With HSEsol, we obtain for Al3PAs2 [P3m1] a theoretical energy band gap of 2.02 eV. Calculations on a 2D form of Ga2In4Se3S3 with PBE0@PBE yield a theoretical energy band gap of 2.92 eV. Calculations on a 2D form of MoTiTe3Se with revPBE yield a theoretical energy band gap of 0.00 eV. With HSE06@PBE, we obtain for a 2D form of BiSbSeTe2 [R3m] (3 ML) a theoretical energy band gap of 0.49 eV. With PBEsol, we obtain for a (001) slab of Pd (palladium) (film 7.9 angstroms in thickness) a theoretical energy band gap of 0.00 eV. In experiments on bulk Pd (Fm-3m), the band gap is 0 eV (a metal, no gap). With LDA, we obtain for Ga4B2Sb5P [P1] (remark: doubtful: the gap is so narrow that the bands may be crossed or inverted) a theoretical energy band gap of 0.03 eV. With PBEsol, we obtain for the (010) surface of VGeO4 [Cmmm] (6.4 Å film) a theoretical energy band gap of 0.00 eV. Calculations on a (010) slab of ordered GeS0.2Se0.2Te0.6 [Cm] (film 8.2 angstroms in thickness) with PBE0@PBE yield a theoretical energy band gap of 1.93 eV. Calculations on a thin film exposing the (110) face of VIr (approximately 8 Å thick, with Pt on the outermost Ir sites) with LDA yield a theoretical energy band gap of 0.00 eV. With PBE0@PBE, we obtain for GaAlAs2 [C2] a theoretical energy band gap of 2.25 eV. With r2SCANh, we obtain for GaScAl2O6 [P21/c] a theoretical energy band gap of 4.13 eV. With HSE06, we obtain for a (11-20) slab of Ge3SSeTe [P3m1] (film 6.0 angstroms in thickness) (remark: doubtful: the cells may differ in a second way, such as a distortion that only some of them made, so their differences needn't come from the stated change) a theoretical energy band gap of 0.84 eV. Calculations on Cs3BrI2 [P4/mmm] with LDA yield a theoretical energy band gap of 3.61 eV. Calculations on a (110) slab of InScYN3 [I4mm] (film 4.7 angstroms in thickness) with r2SCAN+rVV10 yield a theoretical energy band gap of 0.93 eV. Calculations on a (001) slab of α-PbO2-type tin(IV) oxide [Pbcn] (film 10.5 angstroms in thickness) with PBEsol yield a theoretical energy band gap of 0.66 eV. When SnO2 (Pbcn) is measured, the band gap is 3.74 eV (film, optical transmission). With HSE06@PBE, we obtain for Li2HfO3 [C2/c] a theoretical energy band gap of 6.25 eV.